First-principles data

1. layered alpha-LiAlO2(11-20) surface, 7.1 Å film: HSE06@PBE calculated energy gap 4.92 eV
2. Nb2WMo2 (C2/m), (110) surface, 8.5 Å film: GGA-PBEsol workfunction 4.24 eV
3. ordered Ge0.5Si0.5O2(100) surface (P-42_1m), 4.4 Å film: HSE06@PBE E_vac − E_VBM 9.25 eV
4. CdSnP2(11-20) surface (R3m), 8.5 Å film: GGA-PBE mean nearest-neighbour distance 2.506 angstrom, height difference between the highest and lowest nuclei in the film 7.269 angstrom, separation of the closest pair of atoms 2.434 angstrom
5. α-AuTi3 (Pm-3m): r2SCAN meta-GGA volume 16.7 A^3/atom [measured: volume 17.83 Å³/atom (diffraction)]
6. Sc2InGaN4 (I4/mmm), cadmium at the gallium position, 1 in 4: GGA-PBE substitution energy 1.73 eV
7. PtSTe (P3m1), (11-20) surface, 7.7 Å film: GGA-PBE calculated energy gap 0.00 eV
8. w-BN (P63mc), (10-10) surface, 4.4 Å film: HSE06 hybrid DFT electron affinity (EA) 1.04 eV [measured: BN (cubic, F-43m): electron affinity -0.3 eV]
9. face-centered cubic Ru(111) surface, 11.0 Å film: GGA-PBE DOS near E_F (about ±0.2 eV) 1.305 states/eV per atom
10. MnCo(11-20) surface (P-6m2), 8.5 Å film: r2SCAN meta-GGA (remark: doubtful) workfunction 4.44 eV
11. rock-salt BaTe (Fm-3m), neutral barium vacancy, 32-atom cell: GGA-PBE average outward displacement of the defect's nearest neighbors 0.097 angstrom, max. displacement of host atoms 0.097 angstrom
12. c-BP(110) surface, 8.0 Å film: WC electron affinity (EA) 4.97 eV
13. Cd2AsCl(11-20) surface (R3m), 6.6 Å film: GGA-PBEsol mean nearest-neighbour distance 2.527 angstrom, height difference between the highest and lowest nuclei in the film 5.087 angstrom, separation of the closest pair of atoms 2.479 angstrom
14. GeS2 (I-42d), neutral sulfur vacancy, 24-atom cell: GGA-PBE average outward displacement of the defect's nearest neighbors -0.345 angstrom, max. displacement of host atoms 0.495 angstrom
15. NaCuSe (P4/nmm), neutral copper vacancy, 24-atom cell, from the pure elements: GGA-PBE (remark: doubtful: it includes the strain energy of another functional's geometry) ΔE_f -0.21 eV
16. ZrPtSe2Te2 (Pm), free-standing 2D crystal, 1 layer: GGA-PBE (remark: doubtful: it includes the strain energy of another functional's geometry) formation energy from the elements -0.71 eV per atom
17. Ba2SrPt3Sb3(10-10) surface (R32), 6.8 Å film: r2SCAN meta-GGA calculated energy gap 0.00 eV
18. WSTe (R3m), free-standing 2D crystal, 2 layers: LDA (VWN) calculated energy gap 0.18 eV
19. Cs2CaZnBr6(110) surface (Fm-3m), 15.7 Å film: DFT-LDA E_vac − E_VBM 6.68 eV
20. Rb2CaH4(001) surface (I4/mmm), 7.3 Å film: GGA-PBEsol E_vac − E_VBM 3.94 eV
21. ZrMoS4 (P-6m2), chlorine at the sulfur position (next to 3 Zr), 1 in 16: PBE+D3(BJ) (remark: doubtful) DOS near E_F (about ±0.4 eV) 0.273 states/eV per atom
22. TiCrSb2(11-20) surface (P-3m1), 8.1 Å film: r2SCAN meta-GGA workfunction 4.44 eV
23. Cd4Zn2S3Se3 (P3m1): PBEsol+D3 calculated widest band gap in the vicinity of the Fermi level 0.641 eV, calculated HOMO-LUMO gap 0.641 eV
24. InAlN2 (I-42d): GGA-PBEsol volume 12.7 A^3/atom